According to PBE, RhIr3O8 in #10 has a density of electronic states g(E) within roughly 0.4 eV on either side of the Fermi level of 0.501 states/eV per atom.
According to r²SCAN, PtPd3Ni2Si3 (0 1 0) in #38 (film 15.8 angstroms in thickness) has a surface energy σ of 2.0 J/m^2.
According to LDA, GeSb2Se2Te2 in #160 has a heat of formation of -0.2 eV atom⁻¹.
At the PBEsol level, Pt2Al3 (0001) in #164 (film 5.2 angstroms in thickness) shows a density of electronic states g(E) within roughly 0.2 eV on either side of the Fermi level of 0.318 states/eV per atom.
At the PBEsol level, Sn substituting for Ga in LiGaTe2 in #160 (substituted fraction x = 1/7) shows a substitution energy of 0.6 eV.
According to MACE-MPA-0 (machine-learned potential), SnCSi10 in Pm has a mixing enthalpy with respect to P3m1 SnSi5 and P3m1 CSi5 of -7.411 meV/atom.
According to PBE, rhombohedral Bi in R-3m has an average volume per atom of 37 Å³ per atom. In the lab, Bi (R-3m) shows a volume of 35.38 Å³/atom (diffraction).
At the PET-OMat-S (machine-learned potential) level, the (100) surface of La3Pb7 in Cmmm (9.5 Å film) shows a surface energy σ of 0.5 J/m^2.